At the PBEsol+U level, spinel Ni₂GeO₄ shows a magnetic moment of 0.57 μB per atom.
At the rev-vdW-DF2 level, Bi₂Sb₂S₃Te₃ (space group R3m, no. 160) (+3% biaxial strain in the (001) plane) shows a theoretical smallest direct gap of 0.299 eV.
At the GGA-PBEsol level, tetragonal BaTiO3 (space group P4mm) (+0.75% biaxial strain in the (100) plane) shows a volume of 12.8 Å³ per atom. Experiment gives unstrained BaTiO3 (P4mm) a volume of 12.85 Å³/atom (diffraction).
According to GGA-PBE, SnPbSeTe (space group P4/mmm, no. 123) (-1.5% biaxial strain in the (001) plane) has a lattice constant a of 4.415 Å, a lattice constant c of 6.316 Å, a density of 7.184 g/cm³, a mean distance to the nearest neighbour of 3.122 Å, a shortest distance from Te to its first shell of neighbours of 3.122 Å and a longest distance from Te to its first shell of neighbours of 3.158 Å.